Formula & Symmetry & System & observed & Functional & Remark & Result \\
\hline
rhombohedral ordered Ge$_{1.5}$Si$_{1.5}$N$_4$ & #146 & -2.4% biaxial strain in the (0001) plane & - & PBEsol+D3 & - & calculated bandgap 3.10 eV \\
rhombohedral PbFe$_2$TiO$_6$ & #146 & - & - & PW91 & doubtful & electron effective mass 4.45 m_e \\
Pb2HfRuO6 & No. 123 & - & - & AM05 & - & N(E) within ~0.2 eV of E$_F$ 0.374 states/eV per atom; spin polarization P close to the Fermi level -9.41 %; maximum local spin moment 1.076 μB \\
hexagonal InGa$_2$Sb$_3$ & #186 & - & - & PBE+D3(BJ) & - & calculated bandgap 0.00 eV \\
TiPdCo2Si4 & Pm & at 8 GPa & - & DFT (PBEsol) & - & N(E) within ~0.2 eV of E$_F$ 0.538 states/eV per atom \\
shandite-type Ni$_3$Sn$_2$S$_2$ & #166 & - & band gap 0 eV (metallic, no gap) & r2SCAN meta-GGA & - & calculated bandgap 0.00 eV \\
ordered InSe$_{0.5}$S$_{0.5}$ & - & freestanding sheet, +3% biaxial strain in its plane & - & HSE06@PBE & doubtful & ionization energy 6.50 eV \\
monoclinic LaAlSi$_2$O$_7$ & #5 & - & - & vdW-DF-cx & - & electron effective mass 0.50 m_e \\